{"formula": "C₇Sn", "sg": "P4̄3m", "xc": "DFT (PBE)", "static dielectric constant": 9}
{"formula": "cubic barium chloride", "case": "+1.5% uniaxial strain along [001]", "xc": "DFT (LDA)", "static dielectric constant": 7, "experiment": "unstrained BaCl2 (Pnma): static permittivity 11.4 (293 K, anhydrous, at 60 MHz)"}
{"formula": "LiOH (lithium hydroxide)", "sg": "P4/nmm", "case": "-1.6% uniaxial strain along [110]", "xc": "PBEsol+D3(BJ)-ATM", "static dielectric constant": 8}
{"formula": "rocksalt lithium bromide", "case": "+1.8% shear strain between [001] and [110]", "xc": "DFT (PBEsol)", "static dielectric constant": 12, "experiment": "unstrained LiBr (Fm-3m): static permittivity 13.2 (table mostly at 300 K)"}
{"formula": "ilmenite cadmium titanate", "case": "+1% biaxial strain in the (0001) plane", "xc": "DFT (PBEsol)", "static dielectric constant": 23, "experiment": "unstrained CdTiO3 (R-3): static permittivity 20 (powder, along c, infrared reflectance)"}
{"formula": "CdMgTe₃Zn", "sg": "P3m1", "case": "+1% biaxial strain in the (0001) plane", "xc": "DFT (PBE)", "remark": "doubtful", "static dielectric constant": 11}
{"formula": "Sn2GeSiO8", "sg": "Cmmm", "case": "-1.5% biaxial strain in the (010) plane", "xc": "DFT (PBEsol)", "static dielectric constant": 13}
{"formula": "MoSe₄W", "sg": "Pmma", "case": "+1% biaxial strain in the (001) plane, other dimensions held", "xc": "PBE+D3(BJ)", "remark": "doubtful", "static dielectric constant": 14}
{"formula": "Al₃GaN₄", "sg": "Pm", "case": "+2% biaxial strain in the (010) plane, other dimensions held", "xc": "DFT (r2SCAN)", "static dielectric constant": 9}
{"formula": "AlO₆SbSr₂", "sg": "Fm3̄m", "case": "+2.25% uniaxial strain along [110], other dimensions held", "xc": "DFT (PBE)", "static dielectric constant": 24}
{"formula": "perovskite-type rubidium niobate", "sg": "Amm2", "case": "-4.5% biaxial strain in the (001) plane", "xc": "DFT (PBEsol)", "static dielectric constant": 19, "experiment": "unstrained RbNbO3 (Amm2): static permittivity 76 (powder, 200 K, dielectric measurement)"}
{"formula": "wurtzite GaN", "sg": "P63mc", "case": "+1.5% biaxial strain in the (0001) plane", "xc": "r2SCAN+D3(BJ)-ATM", "static dielectric constant": 10, "experiment": "unstrained GaN (P63mc): static permittivity 9 (300 K)"}
{"formula": "GaLuO₃", "sg": "R3c", "xc": "DFT (LDA)", "static dielectric constant": 15}
{"formula": "NaN₃ (sodium azide)", "sg": "C2/m", "case": "at 3 GPa", "xc": "DFT (PBEsol)", "static dielectric constant": 4, "experiment": "NaN3 (R-3m) at ambient pressure: static permittivity 6.4"}
{"formula": "CaV2O6", "sg": "C2/m", "case": "at 3 GPa", "xc": "DFT (PBE)", "static dielectric constant": 13, "experiment": "CaV2O6 (monoclinic, C2/m) at ambient pressure: static permittivity 10.2 (ceramic, microwave frequency, 95.5% dense)"}
{"formula": "AlGaN₂", "sg": "Pmc2₁", "case": "-3% uniaxial strain along [010], other dimensions held", "xc": "DFT (r2SCAN)", "static dielectric constant": 9}
{"formula": "CdSSe₂Zn₂", "sg": "P3m1", "xc": "DFT (PBEsol)", "remark": "doubtful", "static dielectric constant": 10}
{"formula": "Ga2CS", "sg": "R3m", "case": "-2% uniaxial strain along [0001]", "xc": "DFT (PBE)", "remark": "doubtful", "static dielectric constant": 13}
{"formula": "AlKTe₂", "sg": "I4/mcm", "xc": "DFT (PBEsol)", "static dielectric constant": 10}
{"formula": "Bi₂GaInO₆", "sg": "P6̄m2", "xc": "DFT (PBE)", "static dielectric constant": 58}
{"formula": "tetragonal germania", "case": "at 7.5 GPa", "xc": "DFT (PBEsol)", "static dielectric constant": 13, "experiment": "GeO2 (P42/mnm) at ambient pressure: static permittivity 14.5 (single crystal, in the basal plane, infrared reflectance)"}
{"formula": "α-cesium chloride", "case": "+1.5% biaxial strain in the (001) plane, other dimensions held", "xc": "DFT (PBE)", "static dielectric constant": 11, "experiment": "unstrained CsCl (Pm-3m): static permittivity 7.2"}
{"formula": "ScOF (scandium oxyfluoride)", "sg": "R3̄m", "xc": "DFT (PBEsol)", "static dielectric constant": 18}
{"formula": "GaLiMo₂O₈", "sg": "P1̄", "case": "-2.4% biaxial strain in the (010) plane", "xc": "DFT (r2SCAN)", "static dielectric constant": 10}
{"formula": "BaSb₂O₆ (barium antimonate)", "sg": "P3̄1m", "xc": "DFT (PBEsol)", "static dielectric constant": 10}
{"formula": "AuCuO₂Tl₂", "sg": "C2/m", "xc": "DFT (PBEsol)", "remark": "doubtful", "static dielectric constant": 16}
{"formula": "ScTaO₄ (scandium tantalate)", "sg": "Cmmm", "case": "on the lattice of AlTaO4", "xc": "DFT (PBE)", "static dielectric constant": 36}
{"formula": "chalcopyrite silver aluminum telluride", "case": "+2.25% biaxial strain in the (001) plane, other dimensions held", "xc": "DFT (PBE)", "remark": "doubtful", "static dielectric constant": 12}
{"formula": "rhombohedral BTO", "sg": "R3m", "case": "-1.5% uniaxial strain along [0001]", "xc": "DFT (r2SCAN)", "static dielectric constant": 49, "experiment": "unstrained BaTiO3 (trigonal perovskite, R3m): static permittivity 500 (173 to 203 K, approximate, below 100 MHz)"}
{"formula": "CLi", "sg": "Immm", "case": "-2.25% biaxial strain in the (100) plane, other dimensions held", "xc": "DFT (PBE)", "static dielectric constant": 6}
{"formula": "thenardite (sodium sulphate)", "sg": "Fddd", "xc": "PBE+D3(BJ)", "static dielectric constant": 5, "experiment": "static permittivity 7.9 (298 K)"}
{"formula": "Mg₄O₈SiSn", "sg": "P3m1", "xc": "DFT (PBEsol)", "static dielectric constant": 11}